formula & space group & case & method & result & experimental value \\
\hline
YAl2 & Fd-3m & on the lattice of LuAl2 & PBEsol & N(E) within ~0.2 eV of E$_{F}$ 0.652 states/eV per atom & - \\
3R-silver indium oxide & - & -1.2% isotropic strain within the (10$\bar{1}$0) plane & PBEsol & lattice constant c 18.59 Å; ρ$_{calc}$ 7.316 g/cm3; avg. NN distance r$_{NN}$ 2.072 Å; shortest In–neighbor distance in the first coordination shell 2.164 Å; distance from indium to the furthest atom in its first coordination sphere 2.182 Å; out-of-plane strain normal to (10$\bar{1}$0) 1.173 % & unstrained AgInO2 (R-3m): a = 3.277, c = 18.878 Å (diffraction) \\
CdZnSe$_{2}$ & P3m1 & - & PBE+D4 & atomic volume 25.6 Å³/atom & - \\
AgCuAl$_{2}$ & R3m & - & EAM (force field) & B$_{0}$ 110 GPa & - \\
TiNbO$_{4}$ & I$\bar{4}$m2 & - & PBEsol & unit-cell edge length a 3.902 Å; lattice constant c 9.569 Å; ρ$_{calc}$ 4.668 g/cm3; avg. NN distance r$_{NN}$ 1.988 Å; shortest Nb–neighbor distance in the first coordination shell 1.987 Å; distance from niobium to the furthest atom in its first coordination sphere 2.012 Å & - \\
LaLuO3 & P3m1 & at 8 GPa & PBE0@PBE & calculated energy gap 6.80 eV & LaLuO3 (perovskite, Pnma) at ambient pressure: optical gap 5.6 eV \\
Ru$_{3}$Co$_{2}$Ni & P$\bar{3}$m1 & same cell size and shape as Fe$_{3}$Co$_{2}$Ni & PW91 & N(E) within ~0.2 eV of E$_{F}$ 1.237 states/eV per atom; spin polarization P close to the Fermi level -4.75 %; maximum local spin moment 0.899 μ_B & - \\
rock-salt zinc telluride & Fm$\bar{3}$m & - & r2SCAN & atomic volume 23.5 Å³/atom & ZnTe (F-43m): volume 28.22 Å³/atom (diffraction) \\